Calculated properties

When GaInAsSb (No. 25) is calculated with PBEsol, the volume per atom is 28.4 Å3/atom.

When TcN (technetium nitride) (No. 194) is calculated with PET-MAD-S 1.6 (machine-learned potential), the volume per atom is 9.6 Å3/atom.

When PtInGa (F-43m) is calculated with r²SCAN, the volume per atom is 19.8 Å3/atom.

We ran PBE on BPO4 (No. 154) (under 15 GPa pressure) and found that its volume per atom is 8.7 Å3/atom. Experimentally, BPO4 (P3121) at ambient pressure has a volume of 9.48 Å³/atom (diffraction).

When Cu3Au-type Zn3Ti is calculated with SevenNet-0 (machine-learned potential), the volume per atom is 15.1 Å3/atom. As measured, it has a volume of 15.20 Å³/atom (diffraction).

When cubic ZrO is calculated with r²SCAN, the volume per atom is 12.0 Å3/atom. In the lab, ZrO (Fm-3m) shows a volume of 12.33 Å³/atom (diffraction).

We ran PBE on MgCdSTe (No. 160) ((10-10) biaxial strain, ε = +2%) and found that its volume per atom is 30.1 Å3/atom.

When Cs2Tl2Br3Cl3 (Fmm2) (+1.6% uniaxial strain along [010]) is calculated with r²SCAN, the volume per atom is 37.7 Å3/atom.

When the Fe-Co-Ni compound Fe2CoNi (No. 166) is calculated with PET-OMat-S (machine-learned potential), the volume per atom is 11.2 Å3/atom.

When SrMoN2 (strontium molybdenum nitride) (No. 129) (under 20 GPa pressure) is calculated with SevenNet-l3i5 (machine-learned potential), the volume per atom is 13.4 Å3/atom.

When Pb2ZrNbO6 (lead zirconium niobium oxide) (No. 123) (uniaxial strain ∥ [001]: -2.25%) is calculated with MACE-MPA-0 (machine-learned potential), the volume per atom is 14.2 Å3/atom.

We ran PBE on karrooite (Ti2MgO5) (No. 63) ((001) biaxial strain, ε = +1.5%) and found that its volume per atom is 11.9 Å3/atom. Experiment gives unstrained Ti2MgO5 (Cmcm) a volume of 11.37 Å³/atom (diffraction).